r²SCAN run on Bi₃La (space group #221) finished: density of states within about 0.2 eV of the Fermi energy = 0.535 states/eV per atom
PBEsol run on ordered Ta₀.₅Nb₀.₅C (space group #187), biaxial ε∥ = +0.75%, (101̄0) plane finished: atomic volume = 11.4 A^3/atom
MACE-MPA-0 (machine-learned potential) run on SnO₂ (space group #152) finished: relative total energy (P3221 phase taken as zero) = 0.00 meV/atom
MACE-MPA-0+D3(BJ) (machine-learned potential) run on Al₅ScN₆ (space group #155) (remark: without LO-TO splitting) finished: maximum zone-center phonon frequency (no LO-TO splitting) = 754 cm⁻¹
LDA run on Al₂CS (space group #156) finished: formation energy = -0.51 eV per atom
MACE-MPA-0 (machine-learned potential) run on V₂TiNbO₈ (space group #44) finished: atomic volume = 11.1 A^3/atom
PBE run on SnAu₂In (space group #216) finished: density of states within about 0.2 eV of the Fermi energy = 0.481 states/eV per atom, avg. Fermi velocity vF = 11.10 10⁵ m/s
PBE run on Ga₂CS (space group #160), [0001] axis strained uniaxially by +2% finished: mean transverse strain ε_trans = -0.180 %
PBE run on Pd (space group #225) finished: density of states within about 0.2 eV of the Fermi energy = 2.248 states/eV per atom, avg. Fermi velocity vF = 2.743 10⁵ m/s
PET-OMat-S (machine-learned potential) run on Co₂W (space group #227) finished: bulk elastic modulus = 232 GPa
PBE+D3(BJ) run on SnSSe (space group #156), P3m1-type order, 40% pairs of dissimilar atoms finished: atomic volume = 23.9 A^3/atom
SevenNet-0+D3(BJ) (machine-learned potential) run on InSbSTe₂ (space group #160) finished: lowest optical-branch frequency at the BZ center (negative for an imaginary mode) = 33.87 cm⁻¹
PBE run on Al₂YLaO₆ (space group #44), biaxial ε∥ = +1%, (001) plane finished: lattice parameter along the a axis = 5.394 Å, unit-cell parameter b = 7.628 Å, length of lattice vector c = 5.329 Å, ρ_calc = 5.722 g/cc, mean NN distance = 2.005 Å, smallest first-neighbour distance of oxygen = 1.919 Å
PBE run on NbS₂, 2D slab finished: lowest optical-branch frequency at the BZ center (negative for an imaginary mode) = 218.3 cm⁻¹
MACE-MPA-0+D3(BJ) (machine-learned potential) run on ordered Hf₀.₂₅Ti₀.₇₅O₂ (space group #12), biaxial ε∥ = +4.5%, (100) plane finished: atomic volume = 11.3 A^3/atom
PET-OMat-S (machine-learned potential) run on GaScO₃ (space group #148) finished: atomic volume = 11.0 A^3/atom
r²SCAN run on MoZrSi₄ (space group #67) finished: atomic volume = 15.0 A^3/atom
WC run on NaCl-type KBr (remark: without LO-TO splitting) finished: maximum zone-center phonon frequency (no LO-TO splitting) = 108 cm⁻¹ [measured: KBr (Fm-3m): highest zone-centre phonon 115 cm⁻¹ (film, far-infrared transmission)]
r²SCAN run on HgZnTe2 (space group P-4m2) finished: atomic volume = 31.8 A^3/atom
PBE run on GaIn₂Te₃, 2D slab, same cell size and shape as In₂GaSe₃ finished: calculated E_gap = 1.14 eV
PBE run on ordered Hf₀.₇₅Zr₀.₂₅O₂ (space group #115), biaxial ε∥ = -0.5%, (100) plane finished: atomic volume = 11.3 A^3/atom
PBE run on Co₇AgO₈ (space group #166), +3% [0001] uniaxial strain, lateral dimensions fixed finished: mean NN distance = 2.031 Å, smallest first-neighbour distance of silver = 2.411 Å, maximum first-shell bond length around silver = 2.411 Å
SCAN run on NbAs2 (space group Pa-3) (remark: doubtful: it includes the strain energy of another functional's geometry) finished: relative total energy (C2/m phase taken as zero) = 740.5 meV/atom
PET-OMat-S+D3(BJ) (machine-learned potential) run on AlB5N6 (space group P-6m2) finished: atomic volume = 10.5 A^3/atom